Computed values

## C6H10Se6 (C2), pressurized to 6 GPa
revM06 results
theoretical min. direct gap: 3.303 eV

## SnSi3Se8 (C2)
DFT-PBEsol results
theoretical min. direct gap: 1.413 eV

## rocksaline MgWN2
hybrid DFT (HSE06) results
theoretical min. direct gap: 2.444 eV
harmonic average of the effective mass of holes over crystal directions: 0.354 m_e
modulus of rigidity (Hill average): 220.1 GPa
Hill Young's modulus E_H: 526.1 GPa
elastic stiffness constant C11: 648.4 GPa
elastic stiffness constant C12: 179.0 GPa

## C4H5NO4S (P-1), +4.5% biaxial strain parallel to (001)
optB88-vdW results
theoretical min. direct gap: 3.821 eV

## polar orthorhombic hafnium dioxide (Pca2_1), ε_[001] = -2.25%, uniaxial
DFT (r2SCAN) results
theoretical min. direct gap: 5.205 eV
measured: unstrained HfO2 (monoclinic, P21/c): smallest direct gap 5.61 eV (powder, 300 K, diffuse reflectance)

## ordered Hf0.5Ti0.5SnS4 (C2/m), +1.2% biaxial strain parallel to (001)
TASK results
theoretical min. direct gap: 0.814 eV

## Se2S (P2_1)
HSE06+D3 results
theoretical min. direct gap: 2.630 eV
harmonic average of the effective mass of holes over crystal directions: 1.172 m_e

## GaAl3BP5 (R3m), -0.5% biaxial strain parallel to (10-10)
DFT (r2SCAN) results
theoretical min. direct gap: 1.266 eV

## Ga4B3As7 (R3m), +1% biaxial strain parallel to (0001)
hybrid DFT (HSE06) results
theoretical min. direct gap: 0.959 eV
strain energy per atom: 2.359 meV atom⁻¹
⟨σ_∥⟩ (tension positive): 1.988 GPa

## LiRhS2 (R-3m)
QSGW results
theoretical min. direct gap: 2.260 eV

## GaAl4N2P3 (R3m), -1.6% biaxial strain parallel to (10-10)
hybrid DFT (HSE06) results
theoretical min. direct gap: 0.493 eV

## CrRuP (Pnma), +0.8% biaxial strain parallel to (001)
hybrid DFT (HSE06) results
theoretical min. direct gap: 0.482 eV
maximum site-projected spin moment: 3.344 μB

## Ga2O6BrCl (R3m)
hybrid DFT (HSE06) results
theoretical min. direct gap: 4.470 eV
modulus of rigidity (Hill average): 7.06 GPa
Hill Young's modulus E_H: 17.60 GPa
elastic stiffness constant C11: 33.06 GPa
elastic stiffness constant C12: 14.08 GPa
elastic stiffness constant C13: 5.51 GPa

## Cd3ZnSSe3 (P3m1), +1.5% uniaxial strain along [1-100]
DFT (LDA) results
theoretical min. direct gap: 0.285 eV

## Cs4BiAsO5 (Cm)
hybrid DFT (HSE06) results
theoretical min. direct gap: 3.686 eV
median optical excitation energy: 9.342 eV

## GaB2N2P (P3m1)
DFT-PBEsol results
theoretical min. direct gap: 0.288 eV